According to AM05, orthorhombic InGa<sub>3</sub>As<sub>2</sub>P<sub>2</sub> (space group Amm2, No. 38) has a computed band gap of 0.4 eV.

According to r2SCAN+D3(BJ), rhombohedral BiSbAs<sub>2</sub> (space group R3m, No. 160) (uniaxially strained by -1% along [1-100]) has a lattice constant a of 3.988 Å, a lattice constant c of 24.18 Å, a density of 7.139 g/cm³, a mean distance to the nearest neighbour of 2.733 Å, a shortest distance from As to its first shell of neighbours of 2.701 Å and a longest distance from As to its first shell of neighbours of 2.772 Å.

At the rSCAN level, RbGaGe (space group P63/mmc) shows an electron effective mass of 0.26 m_e.

At the mBEEF level, hexagonal SnSi<sub>3</sub> (tin silicide) (space group P-6m2, No. 187) (uniaxially strained by +1% along [0001]) shows an energy relative to the unstrained cell of 1.396 meV/atom and a uniaxial stress, positive in tension of 1.848 GPa.

According to r2SCAN+D3(BJ), triclinic SeOF<sub>2</sub> (space group P1, No. 1) (pressurized to 3 GPa) has a volume of 14 Å³/atom. Measurements on SeOF2 (Pca21) at ambient pressure find a volume of 16.44 Å³/atom (diffraction).

At the DFT (PBEsol) level, rhombohedral Sn<sub>3</sub>C<sub>3</sub>Pb<sub>2</sub> (space group R3m, No. 160) shows a density of 7.826 g/cm³, a mean distance to the nearest neighbour of 2.160 Å, a lattice constant a of 3.526 Å, a lattice constant c of 47.69 Å and a mean distance from C to its 4 nearest neighbours of 2.158 Å.

At the AM05 level, orthorhombic HgTa<sub>2</sub>O<sub>6</sub> (mercury tantalum oxide) (space group Imm2, No. 44) shows a volume of 13 Å³/atom.

According to DFT (PBEsol), NiAs-type TiAs (+1.5% shear, axes [11-20] and [1-100]) has a resistivity at 300 K of 38 μΩ cm.